DFT results

[PBEsol] Ta₄NbW (C2/m, monoclinic), -0.8% biaxial strain in the (010) plane (remark: without LO-TO splitting): highest-frequency Γ mode without LO–TO splitting = 214 cm⁻¹
[LDA] dizirconium silicide (I4/mcm, tetragonal), -1.6% biaxial strain in the (001) plane: electronic density of states near the Fermi level (within about 0.2 eV) = 0.558 states/eV per atom
[PET-MAD-S 1.6 (machine-learned potential)] K₂PbGeBr₆ (R3, rhombohedral), at 1.5 GPa: volume = 33 Å³ per atom
[DD-r2SCANH] La4Te3SeS3 (C2), on the lattice of Y4Te3SeS3: calculated Eg = 2.3 eV
[rVV10] AuTlI2Br2 (C2/c) (remark: doubtful: the gap is so narrow that the bands may be inverted): harmonic mean of the directional hole effective masses = 1.029 m0
[r2SCAN] B2 NiMn (Pm-3m): a-axis length = 2.920 angstrom, ρ_calc = 7.576 g/cm^3, ⟨dNN⟩ = 2.529 angstrom, mean interatomic distance between nickel and its 8 nearest neighbouring atoms = 2.529 angstrom; vs measured: a = 2.98 Å (diffraction)
[HSE06] silver tetracyanoborate (P4̄3m, cubic), -2% uniaxial strain along [001]: calculated Eg (direct) = 6.041 eV
[r2SCAN] CuAl₅ (Pmmm, orthorhombic), on the lattice of AgAl5: electronic density of states near the Fermi level (within about 0.2 eV) = 0.358 states/eV per atom
[SevenNet-l3i5 (machine-learned potential)] Zr₂MoRh (P4/mmm, tetragonal): second-order elastic constant C44 = 17.41 GPa, Voigt-Reuss-Hill Poisson ratio ν_VRH = 0.435, speed of sound (longitudinal, polycrystalline) = 4.650 km s⁻¹, isotropic aggregate VS = 1.577 km s⁻¹, Debye temperature from elastic wave velocities = 201.5 K
[PBEsol] Sn₅C₃ (I4̄2m, tetragonal): volume = 20 Å³ per atom
[PBEsol+DMFT] TiAlSi (P6̄2m, hexagonal): largest long-lived d-shell local moment in the paramagnetic state = 0.233 μ_B, largest instantaneous d-electron local moment = 1.668 μ_B, effective mass enhancement = 1.190
[SevenNet-0 (machine-learned potential)] RuPd5 (P-62m): E_form = 0.2 eV atom⁻¹